Calculated properties

At the r2SCAN+rVV10 shifted to the HSE06 gap level, monoclinic Cl6 Li1 Tb1 Tl2 in P2_1/c shows a n_∞ of 1.92, an electronic dielectric constant of 3.69, a n at 589 nm of 1.97, an optical birefringence (λ → ∞) of 0.008, a Δn(589 nm) of 0.009 and a V_d of 28. At the r2SCAN+rVV10 shifted to the HSE06 gap level, rhombohedral Ag1 Br6 Pb2 Rb1 in R3 shows a n_∞ of 2.09, an electronic dielectric constant of 4.36, a n at 589 nm of 2.20, an optical birefringence (λ → ∞) of 0.009, a Δn(589 nm) of 0.009 and a V_d of 12. According to DFT (r2SCAN), Y8Ge3PS4 in R-3m has a reflectance at a wavelength of 450 nm of 31 %, a reflectance at a wavelength of 550 nm of 33 %, a reflectance at a wavelength of 633 nm of 36 % and a reflectance at a wavelength of 650 nm of 36 %. At the hybrid DFT (HSE06) level, tetragonal I5 In1 Sn2 in I4/mcm shows a theoretical minimum direct band gap of 1.99 eV, a theoretical band gap with SOC of 1.71 eV and a theoretical direct band gap with SOC of 1.86 eV. According to r2SCAN+rVV10, monoclinic Ag1 Sb1 Se3 Sr1 in P2_1/m has a V_zz at the Ag nucleus of 3.45 ×10²¹ V/m², a silver electric field gradient (EFG) asymmetry parameter of 0.13, a V_zz at the Sr nucleus of 3.36 ×10²¹ V/m², a strontium electric field gradient (EFG) asymmetry parameter of 0.08, a modulus of the strontium nuclear quadrupole coupling e²Qq/h of 24.8 MHz and a highest NQR transition frequency for Sr of 4.13 MHz. According to r2SCAN+U shifted to the HSE06 gap, triclinic F3 O3 V2 in P1 has a n_∞ of 2.08, an electronic dielectric constant of 4.33, a n at 589 nm of 2.24, an optical birefringence (λ → ∞) of 0.422, a Δn(589 nm) of 0.520 and a V_d of 6.0. At the DFT (r2SCAN) level, cubic yttrium hexaboride in Pm-3m shows a bare plasma frequency ω_pl of 5.90 eV, an rms band velocity at the Fermi level of 10.6 ×10⁵ m/s and a bulk resistivity × electron mean free path of 15.7 ×10⁻¹⁶ Ω m². Experiment gives it a plasma energy of 5.2 eV (by optical spectroscopy, on a single crystal). According to r2SCAN+U, monoclinic manganese(III) arsenate in P2_1/c has a spontaneous magnetization of 0.65 T. According to r2SCAN+rVV10, rhombohedral S1 Sn4 Te3 in R-3m has a reflectance at a wavelength of 450 nm of 70 %, a reflectance at a wavelength of 550 nm of 70 %, a reflectance at a wavelength of 633 nm of 69 % and a reflectance at a wavelength of 650 nm of 68 %. At the DFT (r2SCAN) level, tetragonal Cu1 Fe1 Nb6 in I4/mmm shows a density of states at the Fermi energy of 0.96 per eV per atom. According to r2SCAN+U+rVV10, rhombohedral Br6 Ca1 Mn1 Tl2 in R-3 has a DOS effective mass m_d* of the conduction band of 0.75 mₑ, an effective density of states at the conduction band edge at 300 K of 1.6e+19 cm⁻³, a separation between the lowest conduction band and the next one of the same spin of 0.23 eV, an effective mass of holes of 2.7 mₑ, a m*_DOS,h of 6.3 mₑ and a VB effective density of states at 300 K of 4e+20 cm⁻³. According to r2SCAN+rVV10 shifted to the HSE06 gap, hexagonal Br1 I3 Pb2 in P6_3mc has a n_o(589 nm) of 2.60 and a refractive index for 589 nm light polarised parallel to the c-axis of 2.53. At the r2SCAN+U level, triclinic Co1 F4 Sn1 in P-1 shows a mean Bader atomic volume of cobalt of 9.3 Å³, a mean Bader atomic volume of tin of 20.3 Å³ and a mean Bader atomic volume of fluorine of 13.3 Å³. According to DFT (r2SCAN), tetragonal Au1 Ba1 Ga2 Pd1 in P4/nmm has a density of states at the Fermi energy of 0.57 per eV per atom. According to DFT (r2SCAN), tetragonal Ca2 Ge4 Pd3 Rh1 in P-4m2 has a K_0 of 107 GPa. At the r2SCAN+rVV10 level, ZrNbSe4 in C2/m shows a bare Drude plasma energy of 3.22 eV, a lowest principal unscreened plasma frequency of 1.20 eV, a position of the lowest plasmon resonance of 19.69 eV, a solar-weighted absorptance of an optically thick sample of 62 %, a light transmittance τ_v of a 10 nm layer of 51 % and a spectral extent of optical hyperbolicity of 0.32 eV.